Cu₄Sb₄Se₃STe₄ (Pm), -2% biaxial strain in the (001) plane / rev-vdW-DF2 / cell volume per atom: 25.0 Å^3/atom
rhombohedral LaNiO₃ / PBEsol / cell volume per atom: 10.9 Å^3/atom [observed: volume = 11.30 Å³/atom (diffraction)]
PbHSeBr (P6₃mc) / r²SCAN / cell volume per atom: 28.5 Å^3/atom
C₂₆H₁₀F₄S₄ (P2₁/c), at 0.5 GPa / r²SCAN+D3(BJ) / cell volume per atom: 10.9 Å^3/atom [observed: C26H10F4S4 (P21/c) at ambient pressure: volume = 11.46 Å³/atom (113 K, diffraction)]